Crystal & Space group & Method & Remark & Bulk/shear modulus ratio & v$_{l}$ [km s⁻¹] & Shear wave velocity [km s⁻¹] & Mean acoustic wave velocity [km s⁻¹] & T$_{D}$ [K] & κ$_{min}$ [W/m-K] & expt. \\
\hline
Mn3Co2 & R-3m & r²SCAN & metallic, and in good metals electrons carry most of the heat & 1.56 & 5.48 & 3.22 & 3.57 & 460 & 1.2 & - \\
orthorhombic Ba$_{2}$OTe & Cmcm & r2SCAN+rVV10 & - & 2.26 & 3.42 & 1.80 & 2.01 & 187 & 0.38 & Ba2OTe (P4/nmm): Debye temperature 158 K (calorimetric, T^3 term of heat capacity) \\
triclinic Ba$_{2}$F$_{8}$Ga & P$\bar{1}$ & r²SCAN & metallic, and in good metals electrons carry most of the heat & 2.59 & 3.98 & 2.01 & 2.25 & 274 & 0.74 & - \\
rhombohedral CaTiO$_{3}$ (calcium titanate) & R$\bar{3}$ & r²SCAN & - & 2.28 & 7.99 & 4.20 & 4.70 & 610 & 1.7 & CaTiO3 (Pnma): Debye temperature 750 K; CaTiO3 (perovskite, Pnma): longitudinal speed of sound 8.84 km/s (isotropic aggregate), transverse speed of sound 5.07 km/s (isotropic aggregate value) \\
La11Cu4Si6 & C2/m & r²SCAN & metallic, and in good metals electrons carry most of the heat & 2.06 & 4.03 & 2.19 & 2.44 & 244 & 0.53 & - \\
monoclinic AgO$_{2}$Pd & C2/m & r²SCAN & - & 2.92 & 3.96 & 1.92 & 2.16 & 269 & 0.76 & - \\
hexagonal As$_{5}$BaNi$_{9}$ & P6$_{3}$/mmc & r²SCAN & metallic, and in good metals electrons carry most of the heat & 2.43 & 5.33 & 2.75 & 3.08 & 376 & 1.0 & - \\
cubic AlCrFeTi & F$\bar{4}$3m & r²SCAN & - & 1.30 & 7.12 & 4.38 & 4.83 & 608 & 1.6 & - \\
monoclinic Au$_{2}$GaTe$_{3}$ & Cc & r2SCAN+rVV10 & metallic, and in good metals electrons carry most of the heat & 4.14 & 3.15 & 1.35 & 1.52 & 147 & 0.34 & - \\
triclinic F$_{10}$SbTa & P$\bar{1}$ & r2SCAN+rVV10 & - & 1.36 & 2.64 & 1.61 & 1.78 & 218 & 0.55 & - \\
hexagonal In$_{3}$Pd$_{2}$Ti$_{3}$ & P$\bar{6}$2m & r²SCAN & metallic, and in good metals electrons carry most of the heat & 2.12 & 4.92 & 2.65 & 2.95 & 335 & 0.82 & - \\
perovskite neodymium scandate & - & r²SCAN & - & 1.97 & 6.93 & 3.81 & 4.25 & 539 & 1.5 & - \\
triclinic C$_{26}$H$_{14}$F$_{4}$I$_{2}$N$_{6}$ & P$\bar{1}$ & r2SCAN+rVV10 & - & 2.23 & 3.06 & 1.62 & 1.81 & 240 & 0.70 & - \\
Sc2GeC & P63/mmc & r²SCAN & metallic, and in good metals electrons carry most of the heat & 1.40 & 7.01 & 4.24 & 4.69 & 547 & 1.3 & - \\
triclinic C$_{4}$H$_{10}$I$_{3}$NZr & P$\bar{1}$ & r2SCAN+rVV10 & - & 1.49 & 2.22 & 1.32 & 1.46 & 178 & 0.45 & - \\
monoclinic Al$_{2}$As$_{4}$Ca$_{3}$ & C2/c & r²SCAN & - & 1.60 & 5.27 & 3.08 & 3.42 & 352 & 0.76 & - \\
tetragonal Ga$_{4}$Ir$_{5}$W & P4/mmm & r²SCAN & metallic, and in good metals electrons carry most of the heat & 2.63 & 4.86 & 2.44 & 2.74 & 338 & 0.93 & - \\
monoclinic Al$_{2}$Au$_{3}$Ti$_{4}$ & C2/m & r²SCAN & metallic, and in good metals electrons carry most of the heat & 2.37 & 4.63 & 2.41 & 2.69 & 315 & 0.81 & - \\
perovskite PrRhO$_3$ & - & r²SCAN & - & 2.92 & 6.07 & 2.94 & 3.31 & 426 & 1.2 & - \\
Sr2InTaO6 & P21/c & r²SCAN & - & 2.02 & 6.18 & 3.38 & 3.77 & 472 & 1.3 & - \\
orthorhombic C$_{8}$H$_{4}$CuN$_{2}$O$_{4}$ & Pnma & r2SCAN+rVV10 & - & 3.33 & 4.56 & 2.11 & 2.38 & 331 & 1.1 & - \\
GaTeF & Pm & r2SCAN+rVV10 & - & 1.61 & 3.05 & 1.78 & 1.97 & 207 & 0.46 & - \\
orthorhombic AgSeTl & Pnma & r²SCAN & - & 3.45 & 2.67 & 1.22 & 1.38 & 141 & 0.34 & - \\
monoclinic MgSc$_{4}$Y$_{5}$ & P2/m & r²SCAN & metallic, and in good metals electrons carry most of the heat & 1.67 & 4.70 & 2.71 & 3.01 & 292 & 0.60 & - \\
rhombohedral Al$_{2}$Ba$_{3}$Pt$_{7}$ & R$\bar{3}$m & r²SCAN & metallic, and in good metals electrons carry most of the heat & 2.52 & 3.67 & 1.87 & 2.10 & 229 & 0.55 & - \\
triclinic CuCdCl$_{4}$·4H$_{2}$O & P$\bar{1}$ & r2SCAN+rVV10 & - & 2.38 & 3.89 & 2.02 & 2.26 & 292 & 0.83 & - \\
cubic Ca$_{12}$Cu$_{6}$In & Im$\bar{3}$ & r²SCAN & metallic, and in good metals electrons carry most of the heat & 2.22 & 3.88 & 2.06 & 2.30 & 224 & 0.48 & - \\
Fe2GeO5 & P-1 & r2SCAN+U & - & 1.92 & 7.00 & 3.88 & 4.33 & 578 & 1.7 & - \\
tetragonal O$_{6}$TaTi$_{2}$ & P4$_{2}$nm & r2SCAN+U & - & 2.15 & 7.73 & 4.14 & 4.63 & 618 & 1.8 & - \\
trigonal Mn$_{8}$NbTa$_{3}$ & P3m1 & r²SCAN & metallic, and in good metals electrons carry most of the heat & 1.06 & 5.08 & 3.29 & 3.61 & 442 & 1.1 & - \\
monoclinic SSeSi & P2$_{1}$/c & r2SCAN+rVV10 & - & 1.80 & 3.10 & 1.75 & 1.95 & 198 & 0.43 & - \\
monoclinic Ga$_{3}$Mg$_{4}$Pd$_{2}$ & C2/m & r²SCAN & metallic, and in good metals electrons carry most of the heat & 1.93 & 4.83 & 2.67 & 2.98 & 340 & 0.83 & - \\